K2SbB3O8 (P21/c): theory against experiment

### Volume
| source | value | notes |
|---|---|---|
| expt. | 12.45 Å³/atom | 293 K, diffraction |
| DFT (r2SCAN) | 12.5 Å³/atom | calculated |